Sc₂AsO₂ (No. 139) by r2SCAN → states at the Fermi level per eV per atom of its element (As 4s) 0.015, states at the Fermi level per eV per atom of its element (As 4p) 0.47, states at the Fermi level per eV per atom of its element (Sc 3d) 0.051, states at the Fermi level per eV per atom of its element (O 2p) 0.011
Tl₂US₄ (No. 55) by r²SCAN shifted to the HSE06 gap + SOC → refractive index at long wavelengths 2.93, electronic permittivity 8.57, refractive index at 589 nm 3.28, birefringence at long wavelengths 0.132, birefringence at 589 nm 0.375, onset of direct absorption at 1 per μm 1.31 eV
Ru₂Si (No. 139) by r2SCAN → formation energy -0.4 eV per atom
Ag₂Cr₃NbS₈ (No. 10) by r2SCAN → mean Bader charge (Ag) 0.53 e, mean Bader charge (Cr) 1.40 e, mean Bader charge (Nb) 2.08 e, mean Bader charge (S) -0.92 e
Mn₂Pd₄AlSn (No. 166) by r2SCAN → reflectance (450 nm) 36 %, reflectance (550 nm) 44 %, reflectance (633 nm) 57 %, reflectance (650 nm) 59 %
Zr3SeCl7 (P3m1) by r²SCAN+rVV10 → hole mass (in the ab plane) 6.8 m_e, hole mass (along c) 18 m_e
GaPoI (No. 58) by r²SCAN+rVV10 → energy above hull 0.0 meV/atom, cohesive energy 2.71 eV/atom, density 6.29 g/cm³, formation energy with spin-orbit coupling -0.345 eV/atom
BaAg6Se4 (I4/mmm) by r2SCAN → interband ε2 (0.5 eV) 3.8, interband ε2 (0.75 eV) 3.8, interband ε2 (1 eV) 4.0, interband ε2 (1.25 eV) 4.7, interband ε2 (1.5 eV) 3.2, interband ε2 (2 eV) 7.0
Zr2Ti (Cmcm) by r2SCAN → electrons per atom (filled shells, Zr 4d) 3.2, band centre from the Fermi level (filled shells, Zr 4d) -1.59 eV, electrons per atom (filled shells, Ti 3d) 2.8, band centre from the Fermi level (filled shells, Ti 3d) -1.26 eV
Cs2RbMn3Cl9 (R-3m) by r²SCAN+U+rVV10 → volume 27 Å³ per atom
ZnMnSnO4 (P4122) by HSE06 → computed least direct gap 1.89 eV, computed band gap with spin-orbit coupling 1.89 eV
Lu₂CCl₂ (No. 166) by r²SCAN+rVV10 → mean electron effective mass 0.51 electron masses
CoPdPt (No. 12) by r2SCAN → volume 14 Å³ per atom
Co₂Ni₈Ge (No. 12) by r2SCAN → electrons per atom (filled shells, Co 3d) 7.7, band centre from the Fermi level (filled shells, Co 3d) -3.02 eV, electrons per atom (filled shells, Ni 3d) 8.8, band centre from the Fermi level (filled shells, Ni 3d) -2.29 eV, electrons per atom (filled shells, Ge 4s) 1.5, band centre from the Fermi level (filled shells, Ge 4s) -10.11 eV
Sr₇Mn₄O₁₃ (No. 14) by HSE06 → sizes of the largest moments within atomic spheres (Mn) 3.11 μB
CaPd5Ge2 (Immm) by r2SCAN → nearest neighbours (Pd–Ge) 2.42 Å, nearest neighbours (Ca–Ge) 3.19 Å
Mg2Co5B4 (Fmmm) by r2SCAN → mean interband ε2 from 800 to 2500 nm 31
SrInSi (No. 194) by r2SCAN → resistivity times mean free path along worst axis 50.5 ×10⁻¹⁶ Ω m²
ErCoSi2 (Cmcm) by r2SCAN (remark: metallic, and in good metals electrons carry most of the heat) → electronic thermal conductivity by Wiedemann Franz at 300 K 33 W/(m K), bulk over shear modulus 2.13, longitudinal sound speed 5.48 km/s, transverse sound speed 2.94 km/s, mean sound speed 3.29 km/s, Debye temperature 391 K, minimum lattice thermal conductivity 1.0 W/(m K)
CaCu₃Al₂ (No. 191) by r2SCAN → width of hyperbolic range 0.00 eV, mean interband ε2 from 800 to 2500 nm 31
MnCr₂Se₃S (No. 8) by r2SCAN → volume 20 Å³ per atom
LiCeGe₂ (No. 62) by r2SCAN → volume 21 Å³ per atom [measured: volume = 20.87 Å³/atom (200 K, diffraction)]
SiAsPo3 (R-3) by r²SCAN+rVV10 → field gradient Vzz (Po) 57.6 ×10²¹ V/m², field gradient's asymmetry (Po) 0.19
YPdAg (No. 63) by r2SCAN → reflectance (450 nm) 34 %, reflectance (550 nm) 51 %, reflectance (633 nm) 61 %, reflectance (650 nm) 62 %